[HSE06 hybrid DFT] Na₂NbF₇ (C2/c): calculated smallest direct band-gap energy Eg,dir = 6.98 eV, calculated electronic band gap Eg with SOC included = 6.97 eV
[HSE06 hybrid DFT] C₁₄H₁₀O₁₀ (P1̄): calculated smallest direct band-gap energy Eg,dir = 2.80 eV, calculated electronic band gap Eg with SOC included = 2.75 eV
[HSE06 hybrid DFT] cubic CsGeBr3 (Pm-3m): calculated smallest direct band-gap energy Eg,dir = 0.86 eV, calculated electronic band gap Eg with SOC included = 0.69 eV, calculated SOC-corrected minimum direct gap = 0.69 eV
[HSE06 hybrid DFT] Ba₄CoTi₂O₁₀ (Cmce): calculated smallest direct band-gap energy Eg,dir = 3.22 eV
[HSE06 hybrid DFT] Y₃ONTe₂ (Pnma): calculated smallest direct band-gap energy Eg,dir = 1.81 eV, calculated electronic band gap Eg with SOC included = 1.72 eV, calculated SOC-corrected minimum direct gap = 1.74 eV
[r2SCAN+U] Sr₂NiRhO₆ (Fm3̄m): calculated smallest direct band-gap energy Eg,dir = 0.45 eV
[HSE06 hybrid DFT] NiMnSe₂ (P4/mmm): calculated smallest direct band-gap energy Eg,dir = 1.47 eV
[HSE06 hybrid DFT] Fr₂NiF₄ (I4/mmm): calculated smallest direct band-gap energy Eg,dir = 6.05 eV, calculated electronic band gap Eg with SOC included = 5.89 eV
[r2SCAN meta-GGA] PmSc(BO₃)₂ (R3̄) (remark: 4f levels left out): calculated smallest direct band-gap energy Eg,dir = 5.12 eV
[HSE06 hybrid DFT] FrNiGaF6 (Imma): calculated smallest direct band-gap energy Eg,dir = 5.81 eV, calculated electronic band gap Eg with SOC included = 5.77 eV
[HSE06 hybrid DFT] CoPSe (Pbca): calculated smallest direct band-gap energy Eg,dir = 1.79 eV, calculated electronic band gap Eg with SOC included = 1.47 eV
[HSE06 hybrid DFT] C₁₀H₂₂CoN₄O₁₆P₄ (P1̄): calculated smallest direct band-gap energy Eg,dir = 5.09 eV
[HSE06 hybrid DFT] ordered BaAgSb₀.₅As₀.₅ (P6̄m2): calculated smallest direct band-gap energy Eg,dir = 0.45 eV, calculated electronic band gap Eg with SOC included = 0.30 eV, calculated SOC-corrected minimum direct gap = 0.30 eV
[HSE06 hybrid DFT] Ba2NdMoO6 (P-1) (remark: 4f levels left out): calculated smallest direct band-gap energy Eg,dir = 1.31 eV
[r2SCAN meta-GGA] Ca₂AuN (R3̄m): calculated smallest direct band-gap energy Eg,dir = 0.94 eV, calculated electronic band gap Eg with SOC included = 0.82 eV
[HSE06 hybrid DFT] Rb₂PuCl₅ (Pnma): calculated smallest direct band-gap energy Eg,dir = 3.48 eV
[r2SCAN+rVV10] Tl₂BeBr₄ (P2₁/m): calculated smallest direct band-gap energy Eg,dir = 3.75 eV, calculated electronic band gap Eg with SOC included = 3.32 eV
[HSE06 hybrid DFT] CsUTeO6 (Imma): calculated smallest direct band-gap energy Eg,dir = 2.86 eV
[HSE06 hybrid DFT] C₁₅H₉F₅N₂O₃ (P1̄): calculated smallest direct band-gap energy Eg,dir = 3.54 eV, calculated electronic band gap Eg with SOC included = 3.51 eV
[HSE06 hybrid DFT] ordered BaTe₀.₅S₀.₅ (R3m): calculated smallest direct band-gap energy Eg,dir = 2.71 eV, calculated electronic band gap Eg with SOC included = 2.17 eV, calculated SOC-corrected minimum direct gap = 2.60 eV
[HSE06 hybrid DFT] NiC₄O₄·6H₂O (P2₁/c): calculated smallest direct band-gap energy Eg,dir = 4.46 eV
[HSE06 hybrid DFT] BiMnCrO6 (P42nm): calculated smallest direct band-gap energy Eg,dir = 1.28 eV, calculated electronic band gap Eg with SOC included = 1.30 eV
[HSE06 hybrid DFT] Ga₂Se₂S (I4₁md): calculated smallest direct band-gap energy Eg,dir = 2.89 eV, calculated electronic band gap Eg with SOC included = 2.84 eV
[HSE06 hybrid DFT] C4H11NO3S (P21/c): calculated smallest direct band-gap energy Eg,dir = 7.57 eV, calculated electronic band gap Eg with SOC included = 7.51 eV
[HSE06 hybrid DFT] Cs₃Mg₂PaS₆ (C2/m): calculated smallest direct band-gap energy Eg,dir = 3.35 eV, calculated electronic band gap Eg with SOC included = 3.24 eV, calculated SOC-corrected minimum direct gap = 3.24 eV
[r2SCAN meta-GGA] CsSrRhF₆ (Imma): calculated smallest direct band-gap energy Eg,dir = 1.50 eV
[HSE06 hybrid DFT] C₉H₁₉ClN₂O₂S₂Si (Pc): calculated smallest direct band-gap energy Eg,dir = 4.83 eV, calculated electronic band gap Eg with SOC included = 4.82 eV
[HSE06 hybrid DFT] BiAuF8 (P21/m): calculated smallest direct band-gap energy Eg,dir = 2.70 eV, calculated electronic band gap Eg with SOC included = 2.74 eV, calculated SOC-corrected minimum direct gap = 2.76 eV
[r2SCAN meta-GGA] GaMo₄Te₄S₄ (F4̄3m): calculated smallest direct band-gap energy Eg,dir = 0.44 eV, calculated electronic band gap Eg with SOC included = 0.23 eV
[HSE06 hybrid DFT] LaNbO₄ (I4₁/amd): calculated smallest direct band-gap energy Eg,dir = 5.84 eV, calculated electronic band gap Eg with SOC included = 5.74 eV [expt.: LaNbO4 (C2/c): optical gap 4.35 eV (from a fit that allows for excitons, at an unstated temperature, by diffuse reflectance, on a powder); LaNbO4 (monoclinic fergusonite, C2/c): band gap 4.35 eV (powder, UV-vis diffuse reflectance)]
[r2SCAN+rVV10] Na₃CeAc₂S₆ (C2/m): calculated smallest direct band-gap energy Eg,dir = 1.01 eV, calculated electronic band gap Eg with SOC included = 0.97 eV
[HSE06 hybrid DFT] HfP2S8 (C2/m): calculated smallest direct band-gap energy Eg,dir = 1.80 eV, calculated electronic band gap Eg with SOC included = 1.73 eV, calculated SOC-corrected minimum direct gap = 1.80 eV